Calculated properties

According to r2SCAN, CeCoP in P63/mmc (spin polarisation off) has an energy of formation of -1.07 eV/atom.
According to r2SCAN, SrLaMgOsO6 in R3 has an energy of formation of -2.70 eV/atom.
At the r2SCAN+rVV10 level, SrBiO2Cl in Cmcm shows an energy of formation of -2.29 eV/atom.
According to r2SCAN, RhGe in Pnma (no spin) has an energy of formation of -0.56 eV/atom. In the lab, RhGe (Pnma) shows a formation enthalpy of -110 kJ/mol (by direct synthesis calorimetry).
At the r2SCAN level, Hf2BI in P63/mmc shows an energy of formation of -0.63 eV/atom.
According to r2SCAN+rVV10, Li5BiI2 in P63/mmc has an energy of formation of -0.96 eV/atom.
According to r2SCAN, Li8Sb2O8(O2) in P-1 has an energy of formation of -1.87 eV/atom.
According to r2SCAN, NiAuTe4 in P2/m has an energy of formation of -0.13 eV/atom.
At the r2SCAN level, Sr2LuTaO6 in I4/m shows an energy of formation of -3.47 eV/atom.
At the r2SCAN+rVV10 level, BaPdS2 in Cmcm shows an energy of formation of -1.44 eV/atom.
At the r2SCAN level, BaSr(CO3)2 in Pmn21 shows an energy of formation of -2.45 eV/atom.
According to r2SCAN+U+rVV10, Mn3Br8 in C2/m has an energy of formation of -0.96 eV/atom.
According to r2SCAN, LuIn in P4/mmm has an energy of formation of -0.50 eV/atom.
At the r2SCAN level, Sr3Bi2Si3O12 in Ia-3d shows an energy of formation of -2.71 eV/atom.
According to r2SCAN, SnGeSe2 in P21/m has an energy of formation of -0.32 eV/atom.
According to r2SCAN, KYbMg2O4 in P4/mmm has an energy of formation of -2.52 eV/atom.
At the r2SCAN level, Rh5Si3 in Pbam shows an energy of formation of -0.78 eV/atom.
According to PBE, Na4(BO3)Cl in P-6m2 has an energy of formation of -1.80 eV/atom.
According to r2SCAN, Cs2NiO3 in Cmcm has an energy of formation of -1.21 eV/atom.
At the r2SCAN+rVV10 level, mercuric oxide in R-3 shows an energy of formation of -0.37 eV/atom. Experimentally, HgO (Pnma) has a formation enthalpy of -21.6 kcal/mol, or -0.468 eV/atom (291 K).
At the r2SCAN level, Cs6I5 in C2/m shows an energy of formation of -1.60 eV/atom.
At the PBE+U level, NiMn2SbO6 in P1 shows an energy of formation of -1.73 eV/atom.
According to r2SCAN, KV2F6 in Fm-3m has an energy of formation of -3.21 eV/atom.
At the PBE level, Ta6Si2B in Amm2 shows an energy of formation of -0.46 eV/atom.